Sn4Ge2SeTe5 (P3m1); GGA-PBE; lattice constant a 4.368 Å; lattice constant c 22.16 Å; density 6.063 g/cm³; mean distance to the nearest neighbour 2.975 Å; shortest distance from Sn to its first shell of neighbours 2.899 Å; longest distance from Sn to its first shell of neighbours 3.370 Å
orthorhombic HfZrNb3CN4 (Imm2); GGA-PBE; lattice constant a 3.180 Å; lattice constant b 4.463 Å; lattice constant c 16.04 Å; density 8.995 g/cm³; mean distance to the nearest neighbour 2.223 Å; shortest distance from C to its first shell of neighbours 2.232 Å
monoclinic NaMnF4 (P2_1/c), ε_biax = +1% in the (001) plane; GGA-PBE; lattice constant a 5.880 Å; lattice constant b 5.048 Å; lattice constant c 5.862 Å; density 3.104 g/cm³; mean distance to the nearest neighbour 1.941 Å; shortest distance from Mn to its first shell of neighbours 1.848 Å [experimental value: NaMnF4 (P21/c): a = 5.736, b = 4.892, c = 5.748 Å (single crystal, single-crystal X-ray diffraction, on the paper's own axes)]
Sr2TiRuO6 (P4/mmm); GGA-PBE; lattice constant a 3.929 Å; lattice constant c 7.942 Å; density 5.690 g/cm³; mean distance to the nearest neighbour 2.121 Å
tetragonal WMoC (I-4m2), uniaxially strained by +1.6% along [110]; GGA-PBEsol; lattice constant a 4.295 Å; lattice constant c 7.962 Å; density 13.20 g/cm³; mean distance to the nearest neighbour 2.066 Å; shortest distance from W to its first shell of neighbours 2.050 Å; longest distance from W to its first shell of neighbours 2.149 Å
orthorhombic BaF2 (Pnma); GGA-PBEsol (remark: doubtful); lattice constant a 6.643 Å; lattice constant c 7.857 Å
tetragonal ZrMoC2 (P4/mmm), uniaxially strained by +0.75% along [001]; GGA-PBEsol; lattice constant a 3.179 Å; lattice constant c 4.494 Å; density 7.721 g/cm³; mean distance to the nearest neighbour 2.247 Å; shortest distance from C to its first shell of neighbours 2.247 Å; longest distance from C to its first shell of neighbours 2.248 Å
AuBiNb2O6 (Pmm2); GGA-PBEsol; lattice constant a 3.671 Å; lattice constant b 7.601 Å; lattice constant c 4.651 Å; density 8.798 g/cm³; mean distance to the nearest neighbour 2.062 Å; shortest distance from Au to its first shell of neighbours 2.797 Å
Mn2Fe3 (C2/m); GGA-PBE; lattice constant a 11.63 Å; lattice constant b 4.015 Å; lattice constant c 2.419 Å; density 8.239 g/cm³; mean distance to the nearest neighbour 2.409 Å; β of the conventional cell 98.11 °
tetragonal BaPbTi2O6 (P4/mmm); GGA-PBE; lattice constant a 3.993 Å; lattice constant c 7.974 Å; density 7.002 g/cm³; mean distance to the nearest neighbour 2.154 Å
SnGe3SeTe3 (Cm), +1% biaxial strain in the (001) plane; GGA-PBE; lattice constant a 14.35 Å; lattice constant b 4.274 Å; lattice constant c 7.605 Å; density 5.814 g/cm³; mean distance to the nearest neighbour 2.831 Å; shortest distance from Te to its first shell of neighbours 2.847 Å
trigonal Hf3Mo2WC3N3 (P31m), ε_biax = +2% in the (0001) plane; GGA-PBEsol; lattice constant a 5.247 Å; lattice constant c 5.703 Å; density 12.08 g/cm³; mean distance to the nearest neighbour 2.217 Å; shortest distance from W to its first shell of neighbours 2.172 Å; longest distance from W to its first shell of neighbours 2.200 Å
Si2CGe (P-4m2); GGA-PBE; lattice constant a 3.451 Å; lattice constant c 5.135 Å; density 3.824 g/cm³; mean distance to the nearest neighbour 2.079 Å; shortest distance from Si to its first shell of neighbours 1.995 Å; longest distance from Si to its first shell of neighbours 1.995 Å
monoclinic In3AlN4 (Pc), ε_biax = +1% in the (001) plane; r²SCAN; lattice constant a 5.609 Å; lattice constant b 6.960 Å; lattice constant c 5.866 Å; density 6.199 g/cm³; mean distance to the nearest neighbour 2.027 Å; shortest distance from In to its first shell of neighbours 2.127 Å
trigonal Hf3SSe5 (P3m1); PBE+D3(BJ); lattice constant a 3.696 Å; lattice constant c 18.08 Å; density 7.473 g/cm³; mean distance to the nearest neighbour 2.637 Å; shortest distance from Se to its first shell of neighbours 2.662 Å; longest distance from Se to its first shell of neighbours 2.677 Å
Na2GeO3 (Cmc21), -3% biaxial strain in the (001) plane; r²SCAN; lattice constant a 10.53 Å; lattice constant b 6.022 Å; lattice constant c 5.029 Å; density 3.471 g/cm³; mean distance to the nearest neighbour 1.894 Å; shortest distance from Ge to its first shell of neighbours 1.713 Å [experimental value: Na2GeO3 (Cmc21): a = 10.85, b = 6.21, c = 4.91 Å (diffraction, on the paper's own axes); unstrained Na2GeO3 (Cmc21): density 3.31 g/cm³ (295 K)]
BiMn2VO7 (Cm); GGA-PBE; lattice constant a 7.353 Å; lattice constant b 7.123 Å; lattice constant c 5.404 Å; density 5.780 g/cm³; mean distance to the nearest neighbour 1.860 Å; β of the conventional cell 102.1 °
hexagonal VSi2; GGA-PBEsol; lattice constant a 4.523 Å; lattice constant c 6.316 Å; density 4.768 g/cm³; mean distance to the nearest neighbour 2.470 Å [experimental value: a = 4.56, c = 6.36 Å (C40), density 4.6 g/cm³ (300 K)]
CoCuAl3 (I4mm), -1% biaxial strain in the (001) plane; GGA-PBEsol; lattice constant a 2.811 Å; lattice constant c 16.25 Å; density 5.263 g/cm³; mean distance to the nearest neighbour 2.488 Å; shortest distance from Co to its first shell of neighbours 2.432 Å; longest distance from Co to its first shell of neighbours 2.448 Å
gamma-CuI; GGA-PBE; lattice constant a 6.080 Å; density 5.630 g/cm³; mean distance to the nearest neighbour 2.633 Å; shortest distance from I to its first shell of neighbours 2.633 Å; longest distance from I to its first shell of neighbours 2.633 Å [experimental value: a = 6.043 Å (sphalerite, 298 K), density 5.62 g/cm³ (288 to 298 K)]
tetragonal Eu2Ni2In (P4/mbm); PBE+U; lattice constant a 7.300 Å; lattice constant c 4.290 Å
rhombohedral Al2Se3 (R3), ε_biax = +1.5% in the (0001) plane; r²SCAN; lattice constant a 6.804 Å; lattice constant c 19.14 Å; density 3.776 g/cm³; mean distance to the nearest neighbour 2.355 Å; shortest distance from Se to its first shell of neighbours 2.283 Å; longest distance from Se to its first shell of neighbours 2.713 Å [experimental value: unstrained Al2Se3 (defect wurtzite, P63mc): density 3.91 g/cm³]
orthorhombic H (Cmce); rev-vdW-DF2 (remark: doubtful); lattice constant a 4.727 Å; lattice constant b 4.436 Å; lattice constant c 4.520 Å
hexagonal TaMoS4 (P-6m2), ε_biax = +1% in the (0001) plane; PBE+D3(BJ); lattice constant a 3.260 Å; lattice constant c 11.98 Å; density 6.101 g/cm³; mean distance to the nearest neighbour 2.441 Å; shortest distance from Mo to its first shell of neighbours 2.424 Å; longest distance from Mo to its first shell of neighbours 2.424 Å